C6H16CoN10O8 [P-1]
functional: r2SCAN+rVV10
volume: 8.3 Å³ per atom
observed: volume = 8.76 Å³/atom (193 K, diffraction)

Ca3IrCu [Pmmn]
functional: r²SCAN
volume: 25.0 Å³ per atom

CeAg3Cl8 [R-3m]
functional: r2SCAN+rVV10
volume: 25.2 Å³ per atom

C32H28N6NiO4 [P-1]
functional: r2SCAN+rVV10
volume: 9.4 Å³ per atom

SrIrF6 [R-3]
functional: r²SCAN
volume: 16.0 Å³ per atom

Pt6BBi2 [C2/m]
functional: r²SCAN
volume: 17.0 Å³ per atom

BaMgPdAu [R3m]
functional: r²SCAN
volume: 26.1 Å³ per atom

Sc2As [Pnma]
functional: r²SCAN
volume: 20.0 Å³ per atom

Na2LiGaSb2 [Ibam]
functional: r2SCAN+rVV10
volume: 25.0 Å³ per atom

La6InGa [P4/mmm]
functional: r²SCAN
volume: 31.4 Å³ per atom

PdTeBrCl [P-1]
functional: r2SCAN+rVV10
volume: 25.5 Å³ per atom

Cs2Ac2HfSe6 [C2/m]
functional: r2SCAN+rVV10
volume: 37.4 Å³ per atom

RbHSO4 [P21/c]
functional: r²SCAN
volume: 14.7 Å³ per atom

C16H22N8NiO10 [P-1]
functional: r2SCAN+rVV10
volume: 9.0 Å³ per atom

La3InGe [Fmmm]
functional: r²SCAN
volume: 30.2 Å³ per atom

U6Mn [I4/mcm]
functional: r²SCAN
volume: 19.6 Å³ per atom